First-principles data

tetragonal ZnMgO2 (space group P4/mmm, #123), -1% uniaxial strain along [100] by LDA (remark: without LO-TO splitting) → highest zone-center phonon frequency 512 cm-1
In2Ga3BSb6 (space group Pmm2) by PET-OMat-S (machine-learned potential) (remark: without LO-TO splitting) → highest zone-center phonon frequency 506 cm-1
hexagonal AlGaIn2S6 (space group P-6m2, #187) by PBEsol (remark: without LO-TO splitting) → highest zone-center phonon frequency 443 cm-1
delafossite CuAlO2 (space group R-3m), +1.2% biaxial strain in the (0001) plane by PBE (remark: without LO-TO splitting) → highest zone-center phonon frequency 723 cm-1; vs measured: unstrained CuAlO2 (delafossite, R-3m): highest zone-centre phonon = 767 cm⁻¹ (powder, Raman spectroscopy)
MoWS2Se2, isolated sheet, +3.2% uniaxial strain along a shortest lattice vector by rev-vdW-DF2 (remark: without LO-TO splitting) → highest zone-center phonon frequency 397 cm-1
B2 FeTi, +3.6% biaxial strain in the (001) plane by PBE (remark: without LO-TO splitting) → highest zone-center phonon frequency 213 cm-1
GeBiAsTe4 (space group I-4m2) by PET-OMAD-S (machine-learned potential) (remark: without LO-TO splitting) → highest zone-center phonon frequency 130 cm-1
tetragonal HgNa2O2 (space group I4/mmm, #139) by PET-OMat-S (machine-learned potential) (remark: without LO-TO splitting) → highest zone-center phonon frequency 612 cm-1
MnCr2O4 (space group I41md) by PET-OMat-S (machine-learned potential) (remark: doubtful; without LO-TO splitting) → highest zone-center phonon frequency 642 cm-1
CaCdZnS3 (space group P3m1) by PBE (remark: without LO-TO splitting) → highest zone-center phonon frequency 328 cm-1
cubic BiCa6SbN2 (space group Fm-3m, #225) by LDA (remark: without LO-TO splitting) → highest zone-center phonon frequency 436 cm-1
orthorhombic Ti6Nb2Si7Ge (space group Pmmm, #47) by PET-MAD-S 1.6 (machine-learned potential) (remark: without LO-TO splitting) → highest zone-center phonon frequency 400 cm-1
Ga2SeS, isolated sheet, +3% biaxial strain in its plane by PBEsol (remark: without LO-TO splitting) → highest zone-center phonon frequency 326 cm-1
GeTe, sheet, +1% biaxial strain in its plane by r2SCAN (remark: without LO-TO splitting) → highest zone-center phonon frequency 198 cm-1
tetragonal Ca2H2ClBr (space group P4mm, #99) by r²SCAN+D3(BJ) (remark: without LO-TO splitting) → highest zone-center phonon frequency 1055 cm-1
orthorhombic AgW (space group Cmmm, #65) by PET-OMat-S (machine-learned potential) (remark: without LO-TO splitting) → highest zone-center phonon frequency 169 cm-1